ZrTiBr₂ [P3m1, no. 156], sheet, number of layers: 1; LDA (remark: doubtful); E_vac − EF 4.42 eV
trigonal tellurium, (0001) facet, film thickness 11.9 Å; PBE+D3(BJ); E_vac − EF 5.35 eV; vs observed: Te (P3121): work function 4.95 eV